First-principles data

* TaSTe in P-6m2: PBE+D3(BJ) volume per atom 21.4 A^3/atom
* GaMo₄Se₄S₄ in Cm: PET-OMat-S (machine-learned potential) formation energy per atom -0.67 eV atom⁻¹
* LiInO in P4/mmm, +4.5% (110) biaxial strain: PET-OMAD-S (machine-learned potential) frequency of the lowest Γ-point optical mode (negative values denote imaginary frequencies) 62.22 1/cm
* spinel FeCr2S4 in Fd-3m, at 5 GPa: PET-OMat-S (machine-learned potential) volume per atom 16.4 A^3/atom; vs observed: FeCr2S4 (Fd-3m) at ambient pressure: volume = 17.83 Å³/atom (diffraction)